Computed values

Pd3Cu2AuPt2 in C2/m, No. 12, ε = +3.6% along [010], all other strain components zero by SevenNet-l3i5 (machine-learned potential) -> E_strain 11.44 meV per atom, applied uniaxial stress (σ > 0 for tension) 6.555 GPa
BaIn2B2O7 in Cmcm, on the lattice of BaGa2B2O7 by HSE -> nearest-neighbor distance averaged over all atoms 1.673 Å, mean distance between the indium site and the 4 closest atoms 2.021 Å
HgCd4Se2Te3 in R3m by Stillinger-Weber (force field) (remark: without LO-TO splitting) -> highest-frequency Γ mode without LO–TO splitting 242 cm⁻¹
C6H6S6 in P21/c by TASK -> directionally averaged hole effective mass (harmonic mean) 3.997 m₀
Al3CoAg2 in P3m1, No. 156 by MACE-MPA-0 (machine-learned potential) (remark: without LO-TO splitting) -> highest-frequency Γ mode without LO–TO splitting 281 cm⁻¹
L12 Ir3Ti in Pm-3m, No. 221 by HISS -> atomic volume 14 Å3/atom [observed: volume 14.21 Å³/atom (diffraction)]
Fe3UB2 in P6/mmm, No. 191, biaxially strained by +4.5% in the (0001) plane, cell otherwise fixed by r²SCAN -> wavenumber of the lowest-lying optical phonon at the Brillouin zone centre (negative if imaginary) -34.46 cm⁻¹
RbInAs in C2/m by GGA-PBEsol (remark: doubtful) -> low-frequency dielectric constant 15
Cs4RbCuO2Se in P4/mmm by GGA-PBEsol -> calculated energy gap 0.8 eV
H3GaNF3 in Aem2, No. 39, (010)-plane biaxial strain: +1.5% by r²SCAN -> first-shell F bond distance (max.) 1.979 Å, strain component in the direction normal to (010) -1.052 %
Al3CuCo2 in P3m1, No. 156 by EAM (force field) -> wavenumber of the lowest-lying optical phonon at the Brillouin zone centre (negative if imaginary) 64.43 cm⁻¹
Zr2TiGa3 in P4/mmm by HSE -> atomic volume 18 Å3/atom
Ba2SrZr2TiO9 in P-3m1 by SevenNet-0 (machine-learned potential) -> atomic volume 14 Å3/atom
AuLiH2S2 in Pm, No. 6 by rSCAN -> calculated energy gap 1.0 eV
MgAl2Te4 in Ama2, on the lattice of MgGa2Te4 by r²SCAN -> nearest-neighbor distance averaged over all atoms 2.631 Å, mean distance between the aluminum site and the 4 closest atoms 2.656 Å
GaAlSTeSe in P1, P1 order with 71% unlike pairs by PET-OMAD-S (machine-learned potential) -> atomic volume 26 Å3/atom
ordered Zr1.5Ti0.5CGa in P3m1, No. 156 by GGA-PBEsol -> formation energy -0.8 eV atom⁻¹
Pt3Ta in Pmmn, No. 59 by PET-OMat-S (machine-learned potential) -> Hill-averaged shear modulus G_H 97.61 GPa, modulus of elasticity (Hill average) 259.9 GPa, polycrystalline Poisson's ratio ν (Hill average) 0.331, polycrystalline longitudinal elastic wave velocity v_l 4.392 km s⁻¹, speed of sound (shear waves, polycrystal) 2.207 km s⁻¹, Debye characteristic temperature from elastic data 293.2 K
YLu5Ru4Ni2 in I4/mmm, at 4.5 GPa by SCAN+rVV10 -> electronic DOS in a window of about ±0.4 eV centered on the Fermi energy 0.462 states/eV per atom
rock-salt TlCl in Fm-3m, No. 225, (110)-plane biaxial strain: +1% by HSE -> calculated direct band gap 3.352 eV, E_strain 0.457 meV per atom, mean biaxial stress (tension positive) 0.260 GPa [observed: unstrained TlCl (CsCl structure, Pm-3m): smallest direct gap 3.41 eV (4.2 K, X6+ to X6-)]
double perovskite NbLa2LiO6, +1% [001] uniaxial strain by GGA-PBEsol -> electron effective mass 2.07 m₀
Al3Ga3InP7 in R3m, No. 160 by HSE03+SOC -> calculated energy gap 1.7 eV
HgFe8 in I4/mmm, No. 139 by r²SCAN -> net spin moment 2.4 μB per atom
wurtzite HgS in P63mc, No. 186 by HSE -> calculated energy gap 0.5 eV [observed: HgS (α (cinnabar, hexagonal), P3121): band gap 2.0 eV]
Al3Pd4La2Si in P-4m2, No. 115, lattice fixed to that of La2Pd4Ga3Si by SevenNet-0 (machine-learned potential) -> incompressibility 97 GPa
CoMo8 in I4/mmm, No. 139 by r²SCAN -> spin polarisation in the vicinity of the Fermi level 8.05 %
WV2ZrN2 in P4mm, No. 99 by r²SCAN -> a 3.107 Å, c-axis lattice parameter 7.373 Å, ρ 9.450 g/cm^3, nearest-neighbor distance averaged over all atoms 2.105 Å
Cu3Ni5 in Cmmm, No. 65 by PBEsol+SOC -> electronic DOS in a window of about ±0.2 eV centered on the Fermi energy 1.235 states/eV per atom, maximum spin magnetic moment on a single atom 0.447 Bohr magnetons, maximum on-site orbital magnetic moment (absolute value) 0.037 Bohr magnetons
Ba6Se4S in C2/m, No. 12, (100)-plane biaxial strain: +2% by vdW-DF3-opt1 -> E_strain 4.397 meV per atom, mean biaxial stress (tension positive) 0.991 GPa
ZnMoN2 in P-6m2 by SevenNet-0 (machine-learned potential) -> formation energy 0.0 eV atom⁻¹
GaAl4N2As3 in I-4m2, at 3 GPa by HSE -> atomic volume 16 Å3/atom
Al6CuRu2 in C2/m, No. 12, -1.2% [100] uniaxial strain by r²SCAN -> electronic DOS in a window of about ±0.2 eV centered on the Fermi energy 0.186 states/eV per atom, E_strain 1.459 meV per atom, applied uniaxial stress (σ > 0 for tension) -2.747 GPa